{"formula": "MgSeO4", "sg": "Cmcm, no. 63", "xc": "an optimally tuned hybrid with spin-orbit coupling", "computed band gap [eV]": 6.95}
{"formula": "HfGe7Si16S48", "sg": "C2", "xc": "r2SCANh", "computed band gap [eV]": 2.74}
{"formula": "TlCe2O2", "sg": "I4/mmm, no. 139", "xc": "hybrid DFT (HSE06)", "computed band gap [eV]": 0.00}
{"formula": "Y36W5TeO72", "sg": "P-1, no. 2", "xc": "hybrid DFT (HSE06)", "computed band gap [eV]": 4.57}
{"formula": "CaNbO4", "sg": "P-1, no. 2", "xc": "hybrid DFT (HSE06)", "computed band gap [eV]": 4.69}
{"formula": "Ba4Zr3TiO12", "sg": "P4/mmm, no. 123", "xc": "hybrid DFT (HSE06)", "computed band gap [eV]": 3.35}
{"formula": "Tm4Zr3O12", "sg": "P-1, no. 2", "xc": "DFT (r2SCAN)", "remark": "4f levels left out", "computed band gap [eV]": 4.73}
{"formula": "Pr3ErO6", "sg": "Ia-3, no. 206", "xc": "DFT (r2SCAN)", "remark": "4f levels left out", "computed band gap [eV]": 3.70}
{"formula": "γ-brass Pt2Zn11", "case": "no spin", "xc": "DFT (r2SCAN)", "computed band gap [eV]": 0.00}
{"formula": "RbNbN2", "sg": "Pbca, no. 61", "xc": "hybrid DFT (HSE06)", "computed band gap [eV]": 2.97}
{"formula": "Ta7Nb8PbC16", "sg": "P-1, no. 2", "xc": "DFT (r2SCAN)", "computed band gap [eV]": 0.00}
{"formula": "NaYMg30O32", "sg": "P4/mmm", "xc": "hybrid DFT (HSE06)", "computed band gap [eV]": 6.29}
{"formula": "Li2ZrI6", "sg": "P-31m, no. 162", "xc": "r2SCAN+rVV10", "computed band gap [eV]": 2.01}
{"formula": "CaLaNi", "sg": "Cmcm, no. 63", "xc": "DFT (r2SCAN)", "computed band gap [eV]": 0.00}
{"formula": "Mg28HgCd2ZnO32", "sg": "I4/mmm, no. 139", "xc": "r2SCANh", "computed band gap [eV]": 3.78}
{"formula": "SrAu2SnS4", "sg": "I222, no. 23", "xc": "DFT (r2SCAN)", "computed band gap [eV]": 1.32}
{"formula": "Zn8In7BP8S8", "sg": "R3m, no. 160", "case": "no spin", "xc": "B3LYP", "computed band gap [eV]": 1.77}
{"formula": "Cu2Se3", "sg": "C2/c", "xc": "hybrid DFT (HSE06)", "computed band gap [eV]": 0.00}
{"formula": "enargite Cu3AsS4", "measured": "band gap = 1.24 eV", "xc": "hybrid DFT (HSE06)", "computed band gap [eV]": 0.97}
{"formula": "MoCoB", "sg": "Pnma, no. 62", "xc": "r2SCAN+rVV10", "computed band gap [eV]": 0.00}
{"formula": "HgTl2Te", "sg": "R-3m, no. 166", "xc": "r2SCAN+rVV10", "computed band gap [eV]": 0.29}
{"formula": "Sr2BiV3O11", "sg": "P-1, no. 2", "xc": "hybrid DFT (HSE06)", "computed band gap [eV]": 4.05}
{"formula": "Pt3SiC32S16F48", "sg": "P-1, no. 2", "xc": "hybrid DFT (HSE06)", "computed band gap [eV]": 1.16}
{"formula": "Y12Bi3AsO28", "sg": "C2/m", "xc": "r2SCANh", "computed band gap [eV]": 2.98}